Computed values

According to PBEsol, a (11-20) film of NiAs (about 7 Å thick, with Co for the outermost Ni) has a density of states within about 0.2 eV of the Fermi level of 0.627 states/eV per atom. At the PET-OMat-S (machine-learned potential) level, CoIr (P4/mmm, tetragonal) shows a volume of 13 Å³ per atom. At the revPBE+D3(BJ) level, orthorhombic GeN2Zn(100) surface (Pna21, orthorhombic) (5.4 Å film) shows an ionization energy of 5.6 eV. At the r²SCAN level, S substituting for N (next to 3 Al and 1 Sc) in YScAl4N6 (Cm) (1 in 18) shows a lattice constant a of 5.759 Å, a lattice constant b of 10.04 Å, a lattice constant c of 5.130 Å, a mean distance from the doped site to its 4 nearest neighbours of 2.322 Å and a change in volume per atom of 3.198 %. At the r²SCAN level, ilmenite CdO3Sn (R-3, rhombohedral) shows a lattice constant a of 5.490 Å, a lattice constant c of 15.07 Å, a density of 7.071 g/cm³, a mean distance to the nearest neighbour of 2.092 Å and a mean distance from Cd to its 6 nearest neighbours of 2.353 Å. Measurements on CdO3Sn (R-3) find a = 5.453, c = 14.96 Å. Measurements on CdO3Sn (perovskite type, Pnma) find a density of 7.615 g/cm³ (X-ray cell volume). At the LDA level, W2Te3S (Cm) (remark: doubtful: it includes the strain energy of another functional's geometry) shows a formation energy of -0.3 eV per atom. At the PBE level, GeMgO6SnTi (R3, rhombohedral) (remark: doubtful) shows a static dielectric constant of 24. According to PBE, C2SiW(11-20) surface (P3m1, trigonal) (6.2 Å film) has a surface energy of 1.9 J/m².